Computed values

We ran r2SCAN on CoPt7 (space group I4/mmm) (remark: without LO-TO splitting) and found that its ω_max(Γ) is 203 cm-1.
In the lab, CuAlO2 (R-3m) shows a highest zone-centre phonon of 773 cm⁻¹ (delafossite 3R, powder, 300 K, Raman spectroscopy). We ran PBEsol on delafossite CuAlO2 (space group R-3m) (remark: without LO-TO splitting) and found that its ω_max(Γ) is 756 cm-1.
We ran r2SCAN on BaPdSiGe2 (space group I4mm) (+3% biaxial strain in the (100) plane, other dimensions held) (remark: without LO-TO splitting) and found that its ω_max(Γ) is 236 cm-1.
We ran PET-MAD-S 1.6 (machine-learned potential) on cubic MgTiRuIr (space group F-43m) ((111)-plane biaxial strain: +2%, cell clamped out of plane) (remark: without LO-TO splitting) and found that its ω_max(Γ) is 321 cm-1.